Computed values

Crystal	Space group	System	Method	Result	experimental value
RbAlH2 (rubidium aluminum hydride)	Pnma	-	a fit to the RPA's screening (on r2SCAN's bands)	inverse screening radius 1.04 Å⁻¹	-
KPd3Te3 (potassium palladium telluride)	P31m	-	r2SCAN+rVV10	net magnetic moment μ 0.0 Bohr magnetons per atom	-
FeHfO3 (iron hafnium oxide)	Cmcm	-	r2SCAN+U	formation energy -2.9 eV/atom	-
Cs3Zn4As5O18	P321	-	a learned potential, on a structure that the potential relaxed and DFT didn't	MLIP-relaxed volume (no DFT relaxation) 15.14 Å3/atom; energy of formation ΔEf from a machine-learned interatomic potential at the geometry optimized with that potential rather than DFT -1.673 eV/atom; MLIP energy above competing phases (MLIP-relaxed structure, no DFT relaxation) 125 meV/atom	-
NaAs4O6Br	C2/m	-	r2SCAN+rVV10	crystal density 4.08 g/cm³; formation energy with respect to competing phases 20 meV/atom; energy of cohesion 4.04 eV/atom	-
Bi2InTe3Cl3	R-3	-	an optimally tuned hybrid (PBE-based)	tuned fraction of short-range exact exchange 27.1 %; Wannier function spread (tuning orbital) 5.28 Å²	-
intermetallic Lu2YAl3	P-3m1	-	r2SCAN meta-GGA	formation energy -0.4 eV/atom	-
calcium diazide (Ca(N3)2)	Fddd	-	HSE06 hybrid DFT	calculated direct gap Eg^dir 4.77 eV	-
Mn2CuAlSi3	I4mm	-	r2SCAN meta-GGA	net magnetic moment μ 0.0 Bohr magnetons per atom	-
RbCoO2 (rubidium cobalt oxide)	Pna21	-	HSE06 hybrid DFT	calculated direct gap Eg^dir 3.17 eV; crystal density 4.39 g/cm³	RbCoO2 (orthorhombic, Pbca): density = 4.46 g/cm³ (powder, directly measured, not X-ray density)
intermetallic Fe5Rh7	P4/mmm	-	r2SCAN meta-GGA	volume per atom 14 Å3/atom	-
Bi2Ge2O7	P-1	-	HSE06 hybrid DFT	calculated band gap 4.0 eV	-
cobalt tetraphosphide (CoP4)	P21/c	-	r2SCAN meta-GGA	crystal density 4.25 g/cm³; formation energy with respect to competing phases 104 meV/atom; energy of cohesion 3.96 eV/atom; DOS at the Fermi level 0.18 per eV per atom	-
C4H2S4	P1	-	HSE06+D3	net magnetic moment μ 0.0 Bohr magnetons per atom	-
NaPbF3 (sodium lead fluoride)	Cmcm	-	an optimally tuned hybrid (PBE-based, with a spin-orbit correction)	calculated lowest direct band gap minus fundamental band gap from the optimally tuned hybrid 0.02 eV	-
LaHf4TaO12 (lanthanum hafnium tantalum oxide)	Imm2	-	DFT (PBE)	crystal density 7.50 g/cm³; formation energy with respect to competing phases 62 meV/atom; energy of cohesion 7.52 eV/atom	-
BaMg4Si3 (barium magnesium silicide)	P4/mmm	-	r2SCAN meta-GGA	volume per atom 23 Å3/atom	volume = 22.90 Å³/atom (293 K, diffraction)
TbMnWO6 (terbium manganese tungsten oxide)	P21	-	r2SCAN+U	crystal density 7.44 g/cm³; formation energy with respect to competing phases 52 meV/atom	-
ytterbium dichloride (YbCl2)	P63mc	-	r2SCAN+rVV10	volume per atom 27 Å3/atom	YbCl2 (Pbca): volume = 25.61 Å³/atom (diffraction)
SmOsSi3	I4mm	-	DFT (PBE)	shear modulus 62 GPa; Young's modulus (Y) 159 GPa	-
Pd2SeS3	Cc	-	HSE06 hybrid DFT	calculated direct gap Eg^dir 2.08 eV	-
NaB2F7	R-3	-	r2SCAN meta-GGA	crystal density 1.93 g/cm³; formation energy with respect to competing phases 16 meV/atom; energy of cohesion 5.05 eV/atom	-
TlCo3O6 (thallium cobalt oxide)	C2/m	-	r2SCAN+U	volume per atom 11 Å3/atom	-
ScHfTi2N5 (scandium hafnium titanium nitride)	Cm	-	DFT (PBEsol)	formation energy -1.7 eV/atom	-
YNiGa3Ge	I4mm	-	r2SCAN meta-GGA	volume per atom 17 Å3/atom	-
gupeiite (triiron silicide)	-	-	DFT (PBE)	net magnetic moment μ 1.2 Bohr magnetons per atom	saturation moment per atom = 1.2 μB (DO3, extrapolated to 0 K)
calcium ferrite-type strontium indium oxide	-	-	r2SCAN meta-GGA	crystal density 6.81 g/cm³; formation energy with respect to competing phases -65 meV/atom; energy of cohesion 4.81 eV/atom	-
Sc2Ni3CuSi4 (scandium nickel copper silicide)	P-4m2	-	r2SCAN meta-GGA	net magnetic moment μ 0.0 Bohr magnetons per atom	-
L12-ordered PtFe3	-	-	r2SCAN meta-GGA	formation energy -0.2 eV/atom	-
MnIr2B3 (manganese iridium boride)	P-62m	-	r2SCAN meta-GGA	largest atomic magnetic moment 0.96 μ_B; saturation magnetisation μ_0M_s 0.18 T; magnitude of the spin polarization at the Fermi level 4 %; E(lowest non-FM order) − E(FM) 7 meV per magnetic atom	-
NiV2N2 (nickel vanadium nitride)	I4/mmm	without spin polarization	r2SCAN meta-GGA	K0 273 GPa	-
Rb2AgTaS4 (rubidium silver tantalum sulfide)	Fddd	-	r2SCANh	volume per atom 30 Å3/atom	volume = 29.64 Å³/atom (diffraction)